O5PbTi2 (No. 59) / PET-MAD-S 1.6 (machine-learned potential) / volume 13.3 Å³/atom
Pd2V (No. 71) / HSE12s / volume 14.0 Å³/atom; vs experimental value: volume = 14.18 Å³/atom (diffraction)
C2Mo3P (No. 155) / r²SCAN / volume 11.8 Å³/atom
β-AuTi3 / GGA-PBEsol / volume 16.0 Å³/atom; vs experimental value: volume = 16.54 Å³/atom (diffraction)
Rb2AcBiS4 (P2/m), at 2 GPa / r²SCAN / volume 29.6 Å³/atom
Co4Ge3SiV4 (No. 215), at 16 gigapascals / LDA / volume 12.2 Å³/atom
Ag2CdGeTe2Se2 (C2), -0.75% biaxial strain in the (100) plane / LDA / volume 27.9 Å³/atom
CsLiSe (P42/mmc) / HSE / volume 38.8 Å³/atom
Cd2S3Te3Zn4 (No. 156) / GGA-PBEsol / volume 25.3 Å³/atom
AuCu2Sn (P3m1) / r²SCAN / volume 16.8 Å³/atom
S2Si (No. 154), at 3 gigapascals / HSE / volume 20.2 Å³/atom; vs experimental value: S2Si (I-42d) at ambient pressure: volume = 21.34 Å³/atom (diffraction)
CaPb3Se4 (No. 65) / PET-MAD-S 1.6 (machine-learned potential) / volume 28.8 Å³/atom
PdSe2I6 (P-1), at 4 GPa / rev-vdW-DF2 / volume 31.4 Å³/atom
Au3KNa2Sb2 (No. 166) / r²SCAN / volume 26.5 Å³/atom
Al2AsIn2PSb2 (No. 8), [100] axis strained uniaxially by -1% / GGA-PBEsol / volume 27.6 Å³/atom
TaPd2 (Immm), +3.6% biaxial strain in the (001) plane / LDA / volume 15.7 Å³/atom; vs experimental value: unstrained TaPd2 (Immm): volume = 15.36 Å³/atom (diffraction)